DFT results

When BN (F-43m) (+1.6% biaxial strain in the (110) plane) is calculated with r2SCAN, the density ρ is 3.396 g/cm^3, the mean distance to the closest neighbouring atom is 1.569 Å, the shortest center-to-vertex distance in the B coordination polyhedron is 1.569 Å, the longest B–neighbour distance in the first coordination sphere is 1.590 Å and the relative change in the (110) interplanar spacing is -0.325 %. As measured, unstrained BN (cubic (zincblende), F-43m) has a density of 3.5 g/cm³ (X-ray lattice constant).
When ZrTi2Ni3Si3 (P3m1, No. 156) (+1.5% equibiaxial strain in (0001)) is calculated with GW (G0W0 from r2SCAN), the calculated direct band gap is 1.487 eV.
When L12 Ni3Fe (Pm-3m) (+2.4% biaxial strain in the (001) plane) is calculated with PBEsol, the average volume per atom is 11 Å³ per atom. Measurements on unstrained Ni3Fe (Pm-3m) find a volume of 11.14 Å³/atom (diffraction).
We ran r2SCAN on TiAlO3 (R-3, No. 148) and found that its lowest q = 0 optical phonon frequency ν_opt (minus sign if imaginary) is -573.8 cm⁻¹.
When CsKPdI4 (Pmmm, No. 47) is calculated with HSE06, the density ρ is 3.849 g/cm^3, the mean distance to the closest neighbouring atom is 2.978 Å, the cell length a is 4.905 Å, the unit-cell edge length b is 8.063 Å, the length of lattice vector c is 8.575 Å and the mean I NN distance is 2.632 Å.
We ran PET-OMat-S (machine-learned potential) on LaPd2Al (R-3m, No. 166) (remark: without LO-TO splitting) and found that its highest phonon wavenumber at q = 0 (without LO–TO splitting) is 272 cm⁻¹.
We ran DD-RSH-CAM on SrC2N2Se2 (C2/c, No. 15) and found that its calculated direct band gap is 5.806 eV.
When Ta2WVS8 (Pmm2, No. 25) is calculated with rVV10 (remark: without LO-TO splitting), the highest phonon wavenumber at q = 0 (without LO–TO splitting) is 386 cm⁻¹.
We ran MACE-MPA-0 (machine-learned potential) on Mg2PbGeP4 (I-4, No. 82) (constrained to the Mg2PbGeAs4 lattice) (remark: without LO-TO splitting) and found that its highest phonon wavenumber at q = 0 (without LO–TO splitting) is 275 cm⁻¹.
We ran r2SCAN on Li3Cl2At (Imm2, No. 44) and found that its static ε_r is 5.
When M-YTaO4 (C2/c) is calculated with TM, the average volume per atom is 12 Å³ per atom. Measurements on YTaO4 (P2/c) find a volume of 12.25 Å³/atom (diffraction).
When Sc3Ru2Ga (P4/mmm, No. 123) is calculated with PBEsol+DMFT, the max. long-lived d moment (PM state) is 0.050 μ_B, the maximum instantaneous local moment of a d shell is 1.436 μ_B and the quasiparticle mass renormalization is 1.050.
When Hf3SnS8 (P2, No. 3) is calculated with r2SCAN, the conduction-band effective mass is 0.61 m_e.
When Tl3VSe4 (I-43m, No. 217) (+3% equibiaxial strain in (111)) is calculated with PBEsol, the static ε_r is 24.
When LiZn2GaPb (I-4m2, No. 119) is calculated with vdW-DF-C09, the DOS near E_F (about ±0.2 eV) is 0.318 states/eV per atom.
When MgO (R3m) is calculated with MACE-MPA-0 (machine-learned potential), the formation energy is -2.8 eV/atom. In experiments on MgO (Fm-3m), the formation enthalpy is -601.7 kJ/mol (298 K, Kubaschewski thermochemical tables).
We ran DD-PBE0 on NaGaIn2Cl6 (R-3) and found that its calculated direct band gap is 4.912 eV.
We ran r2SCAN on Ti2NbSn (Fm-3m, No. 225) and found that its room-temperature resistivity is 33 μΩ cm.
When BaMgPF (P4/nmm) is calculated with PET-MAD-S 1.6+D3(BJ) (machine-learned potential), the average volume per atom is 22 Å³ per atom.
We ran PBEsol on NbMoW10 (P-1, No. 2) and found that its lowest q = 0 optical phonon frequency ν_opt (minus sign if imaginary) is 135.1 cm⁻¹.
When Ca2PdNiZn (Imm2, No. 44) (+3% equibiaxial strain in (001)) is calculated with vdW-DF3-opt1, the average volume per atom is 20 Å³ per atom.
When FrAgF5 (C2/m, No. 12) (+1% equibiaxial strain in (010)) is calculated with r2SCAN, the DOS near E_F (about ±0.2 eV) is 0.074 states/eV per atom, the strain energy E_s is 0.438 meV per atom and the average in-plane stress (σ_xx + σ_yy)/2 (tensile > 0) is 0.394 GPa.
When VPd (P4/mmm) is calculated with MACE-MPA-0 (machine-learned potential) (remark: without LO-TO splitting), the highest phonon wavenumber at q = 0 (without LO–TO splitting) is 190 cm⁻¹.
When La3C (R-3m) (on the lattice of Y3C) is calculated with PBEsol, the resistivity–mean free path product in the basal plane is 12.50 10⁻¹⁶ Ω m² and the ρλ figure of merit for c-axis transport is 11.14 10⁻¹⁶ Ω m².